1. tetragonal AsLaNRu (P4/nmm): PBEsol ΔE<sub>f</sub> -0.9 eV per atom
2. Ca2Pd4SiGeAs2 (Amm2): SevenNet-0 (machine-learned potential) V/N 19 A^3/atom
3. orthorhombic Cd<sub>2</sub>MgS<sub>2</sub>Se (Imm2): SCAN+rVV10 ΔE<sub>f</sub> -1.0 eV per atom
4. Mg3Zn3S2Te3Se (Cm), +2% uniaxial strain along [010]: r2SCAN V/N 27 A^3/atom
5. orthorhombic BaGeSnZn<sub>2</sub> (Imm2): mBEEF V/N 24 A^3/atom
6. CdZnS2 (P-4m2): r2SCAN ΔE<sub>f</sub> -0.9 eV per atom
7. orthorhombic tungsten diphosphide (Immm), constrained to the TaP<sub>2</sub> lattice: r2SCAN computed band gap 0.0 eV [measured: unstrained WP2 (Cmc21): band gap 0 eV (a metal, no gap)]
8. L12-ordered AgCu<sub>3</sub>, constrained to the PdCu<sub>3</sub> lattice: HSE06 (remark: without LO-TO splitting) top zone-centre optical mode 234 1/cm